Calculations on C15 ScAl2 in Fd-3m with PET-OMAD-S (machine-learned potential) yield a cell volume per atom of 18 Å^3/atom.
With MACE-MPA-0 (machine-learned potential), we obtain for alpha-cristobalite SiO2 in P41212 a bulk modulus of 17 GPa. In experiments on it, the bulk modulus is 16.4 GPa (Hill average of Brillouin-scattering elastic constants).
With PET-OMAD-S (machine-learned potential), we obtain for alpha-LiBi a bulk modulus of 38 GPa.
With PBEsol, we obtain for hexagonal Sr2Y2CP2 in P-6m2 (uniaxially strained by +3% along [1-100]) an electronic density of states near the Fermi level (within about 0.2 eV) of 0.183 states/eV per atom, an E_strain of 4.025 meV atom⁻¹ and a uniaxial stress σ (positive in tension) of 1.764 GPa.
Calculations on tetragonal Nb2Cr2CN in P4mm (biaxially strained by -2.25% in the (001) plane, cell otherwise fixed) with SCAN yield an electronic density of states near the Fermi level (within about 0.2 eV) of 0.344 states/eV per atom.
Calculations on a freestanding sheet of Fe2AsI (uniaxial strain of +1% in the sheet plane, transverse to the shortest primitive vector) with rVV10 yield a magnetization M of 1.3 μB/atom.
With PET-OMat-S (machine-learned potential), we obtain for orthorhombic CZTSe in Amm2 a cell volume per atom of 24 Å^3/atom. In the lab, Cu2ZnSnSe4 (I-42m) shows a volume of 22.93 Å³/atom (diffraction).
With revTPSS, we obtain for rhombohedral GeSb2Se2Te2 in R-3m (1 GPa) an electronic density of states near the Fermi level (within about 0.2 eV) of 0.450 states/eV per atom.
Calculations on monoclinic ordered Ge0.125Si0.875 in Pm (uniaxially strained by -1.2% along [001]) with PBEsol yield a frequency of the lowest Γ-point optical mode (negative values denote imaginary frequencies) of 75.02 cm⁻¹.
With rVV10, we obtain for trigonal ZrSnSe4 in P-3m1 (remark: without LO-TO splitting) a maximum zone-center phonon frequency (no LO-TO splitting) of 240 cm⁻¹.
With PBEsol, we obtain for tetragonal niobium phosphide in I4_1md a Voigt–Reuss–Hill shear modulus of 110.6 GPa, an E_VRH of 280.6 GPa, an elastic modulus C11 of 347.5 GPa, an elastic modulus C12 of 173.7 GPa, an elastic modulus C13 of 130.7 GPa and an elastic modulus C33 of 278.1 GPa. Experimentally, it has a C11 of 350 GPa (tetragonal non-centrosymmetric, single crystal, 77 K, ultrasound pulse-echo) and a C33 of 270 GPa (tetragonal non-centrosymmetric, single crystal, 77 K, ultrasound pulse-echo).
With HSE06@PBE, we obtain for tetragonal Li2PbSrH6 in P4/mmm a calculated band gap E_g of 1.0 eV.
Calculations on rocksalt rubidium iodide in Fm-3m with PBE yield a cell volume per atom of 52 Å^3/atom. When RbI (Fm-3m) is measured, the volume is 49.21 Å³/atom (diffraction).
Calculations on 4H-silicon carbide (uniaxially strained by -1.6% along [0001]) with GFN1-xTB (tight binding) yield a cell volume per atom of 11 Å^3/atom. Experiment gives unstrained SiC (R3m) a volume of 10.36 Å³/atom (diffraction).
With PBE, we obtain for orthorhombic YbSi in Cmcm (biaxially strained by +3% in the (100) plane) a cell volume per atom of 24 Å^3/atom.
With MACE-MPA-0 (machine-learned potential), we obtain for hexagonal BaTiO3 in P63/mmc (-2% biaxial strain in the (0001) plane) a cell volume per atom of 13 Å^3/atom. Experimentally, unstrained BaTiO3 (P63/mmc) has a volume of 13.21 Å³/atom (296 K, diffraction).
With SevenNet-0 (machine-learned potential), we obtain for tetragonal Ba2ZrSnO6 in P4/mmm a ΔH_f of -2.8 eV/atom.
With r²SCAN, we obtain for cubic Ti3Ru5 in Im-3m (lattice parameters set to Ti3Fe5 values) an electronic density of states near the Fermi level (within about 0.2 eV) of 0.646 states/eV per atom, a spin polarisation in the vicinity of the Fermi level of -20.60 % and a maximum atom-resolved spin moment of 0.924 μB.
With PBE+D3(BJ), we obtain for Al2SeS in P-6m2 a cell volume per atom of 23 Å^3/atom.
Calculations on monoclinic LuScSi2O7 in C2 with r²SCAN yield a cell volume per atom of 12 Å^3/atom.
Calculations on hexagonal Mn6RuPd in P-6m2 with PBEsol yield an a of 5.115 Å, a lattice parameter c of 3.984 Å, a density ρ of 9.882 g/cm³, an average nearest-neighbor distance of 2.408 Å, a shortest Ru nearest-neighbour distance of 2.547 Å and a maximum first-shell bond length around ruthenium of 2.560 Å.
With PBEsol, we obtain for monoclinic ordered In0.25Ga0.75P in Cm an electron effective mass of 0.11 m0.
Calculations on trigonal ordered Sn0.25Si0.75 in P3m1 with LDA yield a cell volume per atom of 23 Å^3/atom.
Calculations on Ga3AlN2As2 in Cm (on the lattice of Ga3AlN2P2) with PBEsol yield an electronic density of states near the Fermi level (within about 0.2 eV) of 0.052 states/eV per atom.
Calculations on AlAs in P63/mmc (at 2 GPa) with rev-vdW-DF2 yield an electronic density of states near the Fermi level (within about 0.2 eV) of 0.219 states/eV per atom and a mean magnitude of the group velocity on the Fermi surface of 5.903 10⁵ m/s.
Calculations on Cd2SnSiO6 in R3 with MACE-MPA-0+D3(BJ) (machine-learned potential) yield a ΔH_f of -1.9 eV/atom.
With LDA, we obtain for Pb2ZrSnO6 in Amm2 (-3% biaxial strain in the (100) plane) an electron effective mass of 0.44 m0.
With PBEsol, we obtain for NbWCr2N2 in P4mm an electronic density of states near the Fermi level (within about 0.4 eV) of 0.463 states/eV per atom.
Calculations on trigonal Sn2PtS4Se2 in P3m1 (1 GPa) with GW (G0W0 from PBE) yield a calculated band gap E_g of 0.6 eV.
With LDA, we obtain for orthorhombic Ta2AlNi in Pmm2 (8 GPa) a total DOS at the Fermi energy of 0.833 states/eV per atom and a mean magnitude of the group velocity on the Fermi surface of 2.588 10⁵ m/s.
Calculations on tetragonal Sr2TiNbSe6 in P4/mmm with PBE yield a cell volume per atom of 26 Å^3/atom.
Calculations on orthorhombic SnSi5Ge6 in Pmm2 (uniaxially strained by -1.5% along [010]) with PBEsol (remark: doubtful: the gap is so narrow that the bands may be inverted) yield a m_h* (harmonic average over directions) of 0.208 m0.